Calculated properties

Compound & Symmetry & System & Functional & Remark & Result & expt. \\
\hline
In1 Mo3 O9 & P6mm & uniaxial strain ε = +3.6% along [0001] & DFT (r2SCAN) & - & mean transverse strain -0.452 % & - \\
C1 La1 Si2 Ta2 & P4/mmm & - & MACE-MPA-0 (machine-learned potential) & without LO-TO splitting & highest zone-center phonon frequency 470 cm⁻¹ & - \\
Cu1 Dy1 O1 Se1 & P4/nmm & biaxially strained by -2.25% in the (100) plane & DFT (PBEsol) & - & lattice constant c 8.381 Å; density 8.638 g/cm³; mean distance to the nearest neighbour 2.329 Å; shortest distance from O to its first shell of neighbours 2.205 Å; longest distance from O to its first shell of neighbours 2.242 Å; strain normal to the (100) plane 1.241 % & unstrained Cu1 Dy1 O1 Se1 (P4/nmm): a = 3.885, c = 8.701 Å (powder X-ray diffraction) \\
C5H4N2O3Se2 & P-1 & - & rVV10 & - & lowest optical phonon at the zone centre (negative if imaginary) 52.73 cm⁻¹ & - \\
sulvanite-type Cu3NbTe4 & P-43m & - & DFT (r2SCAN) & - & formation energy -0.15 eV per atom & - \\
Ag1 La1 Zn2 & Fm-3m & keeping the ZrAgZn2 lattice & hybrid DFT (HSE06) & - & theoretical band gap 0.00 eV & - \\
Na2TlInBr4 & P2/m & P2/m order with 62% unlike pairs & DFT (r2SCAN) & - & theoretical band gap 1.55 eV & - \\
Hf3 N4 Y2 & P-3m1 & - & BEEF-vdW & doubtful: it includes the strain energy of another functional's geometry & formation energy -1.56 eV per atom & - \\
Au5 Cu3 & P4/mmm & - & hybrid DFT (HSE06) & - & theoretical band gap 0.00 eV & - \\
CoNi3Al2 & Pmmm & spins parallel & DFT (PBEsol) & - & largest spin moment on one atom 1.466 μB; density of states within about 0.4 eV of the Fermi level 0.826 states/eV per atom; spin polarisation near the Fermi level -44.11 % & - \\
caesium hexafluoromanganate(IV) & P-3m1 & biaxially strained by -1% in the (0001) plane & DFT (r2SCAN) & - & largest spin moment on one atom 2.779 μB & - \\
1T''-VTe2 & C2/m & -1% biaxial strain in the (010) plane & PBEsol+DMFT & - & largest lasting moment of a d shell in the paramagnet 0.866 μB; largest instantaneous moment of a d shell 2.096 μB; mass enhancement of the quasiparticles 1.609 & - \\
Hf1 N1 Zr2 & Immm & +1.5% biaxial (001) strain at constant perpendicular cell length & DFT (r2SCAN) & - & density of states within about 0.2 eV of the Fermi level 0.471 states/eV per atom; mean Fermi velocity 4.061 10⁵ m/s; energy relative to the unstrained cell 9.413 meV/atom; mean in-plane stress, positive in tension 5.530 GPa & - \\
O4 Ta1 Ti1 & Pnc2 & - & DFT (r2SCAN) & doubtful: the run may have ended in a false, metastable or unconverged electronic or spin state & density of states within about 0.4 eV of the Fermi level 0.450 states/eV per atom; spin polarisation near the Fermi level 95.39 % & - \\
Ga3 In1 P2 Sb2 & Cmm2 & uniaxial strain ε = +1.5% along [100] & N12 & - & volume 25.4 Å³ per atom & - \\
GeSeTe & - & sheet & vdW-DF-cx & - & lowest optical phonon at the zone centre (negative if imaginary) 77.53 cm⁻¹ & - \\
copper niobium selenide & I-42m & - & PET-OMAD-S (machine-learned potential) & - & volume 21.1 Å³ per atom & - \\
C2 Si7 Sn1 & Cm & +1.6% biaxial (001) strain at constant perpendicular cell length & DFT (r2SCAN) & - & mean distance to the nearest neighbour 2.136 Å; shortest distance from Si to its first shell of neighbours 1.918 Å; longest distance from Si to its first shell of neighbours 2.556 Å & - \\
gadolinium copper oxide & I4/mmm & - & OFR2 & - & density of states within about 0.2 eV of the Fermi level 0.100 states/eV per atom; spin polarisation near the Fermi level 2.84 %; largest spin moment on one atom 6.640 μB & - \\
V3Cr5 & Im-3m & - & DFT (r2SCAN) & - & density of states within about 0.2 eV of the Fermi level 0.647 states/eV per atom & - \\
Bi1 In2 Ni1 Pd1 & P3m1 & - & rSCAN & - & density of states within about 0.2 eV of the Fermi level 0.488 states/eV per atom & - \\
SnSe & - & sheet & DFT (PBEsol) & doubtful & hole mass (harmonic mean over directions) 0.076 m_e & - \\
H7 N1 S1 Si2 & Cc & - & r2SCAN+rVV10 & - & volume 11.9 Å³ per atom & - \\
Ag1 Cs1 Na2 O2 & I4/mmm & - & DFT (PBEsol) & doubtful & mean electron effective mass 0.51 electron masses & - \\